NiMoO4 (Cmcm) (ferromagnetic alignment) was studied in N12, where its magnetic moment equals 0.33 μB per atom.
Within BEEF-vdW, Ti2VIr2CoAl2 (P-4m2) (ordered P-4m2 structure with 100% unlike-atom pairs) is found to have a magnetic moment of 0.47 μB per atom.
MoFe3 (Pm-3m) was studied in r2SCAN (remark: doubtful), where its magnetic moment equals 0.99 μB per atom.
Within PBEsol, KNaPuCl6 (Cm) ((001) biaxial strain, ε∥ = +3%, ε⊥ = 0) is found to have a magnetic moment of 0.44 μB per atom.
Within PBEsol, Hf5Mn4Ru (P4/mmm) (remark: doubtful) is found to have a magnetic moment of 0.12 μB per atom.
Within r²SCAN+rVV10, FeIr8 (I4/mmm) (+3% (001) biaxial strain) is found to have a magnetic moment of 0.22 μB per atom.
Fe2Pt5Zn (I4/mmm) (spins alternating (110) planes) was studied in PBEsol, where its magnetic moment equals 0.00 μB per atom.
ErNiAs (F-43m) was studied in r2SCAN, where its magnetic moment equals 1.00 μB per atom.
Mn2Ge (P6_3/mmc) (under uniaxial strain of -3% in the [0001] direction) was studied in PBEsol, where its magnetic moment equals 1.28 μB per atom.
Within PBEsol, PuAl3 (Pm-3m) (+4.5% (001) biaxial strain) is found to have a magnetic moment of 0.00 μB per atom.
MgSc2Co (P4/mmm) was studied in r²SCAN+SOC, where its magnetic moment equals 0.26 μB per atom.
GdCdAsO (P4/nmm) was studied in LDA+U+SOC, where its magnetic moment equals 1.74 μB per atom.
MnRh2In4 (P4/mmm) was studied in r²SCAN+rVV10, where its magnetic moment equals 0.00 μB per atom.
MoRhCo6 (P4/mmm) was studied in LDA, where its magnetic moment equals 0.50 μB per atom.
H4MnAs3NS6 (R3) was studied in BLYP, where its magnetic moment equals 0.33 μB per atom.
CrPt6Cu (Fm-3m) (6 GPa) was studied in LDA, where its magnetic moment equals 0.24 μB per atom.
Gd2C (R-3m) was studied in PBEsol+U, where its magnetic moment equals 5.14 μB per atom. As measured, Gd2C (R-3m) has a saturation moment per atom of 5.2 μB (anti-CdCl2-type layered rhombohedral, single crystal, 2 K, vibrating sample magnetometry).
NiPd2Fe (P4/mmm) (+1% (001) biaxial strain) was studied in PBEsol, where its magnetic moment equals 1.13 μB per atom.
Hf4Mn (Ibam) (+1% biaxial strain in the (001) plane) was studied in LDA (remark: doubtful: the smearing may have much effect on the result), where its magnetic moment equals 0.00 μB per atom.
DyCuOSe (P4/nmm) (-0.75% biaxial strain in the (100) plane) was studied in r2SCAN, where its magnetic moment equals 1.25 μB per atom.
FeS (P63/mmc) (on the lattice of VS) was studied in PBEsol+SOC, where its magnetic moment equals 1.10 μB per atom.
MnIn (P4/mmm) was studied in r2SCAN, where its magnetic moment equals 1.88 μB per atom.
Within mBEEF, AuCo2Sn2 (Pmma) (remark: doubtful: the cells may be in different spin or electronic states, so their differences needn't come from the stated change) is found to have a magnetic moment of 0.24 μB per atom.
Mn5FePt2Ni8 (P-1) (-2% (001) biaxial strain) was studied in r2SCAN, where its magnetic moment equals 1.78 μB per atom.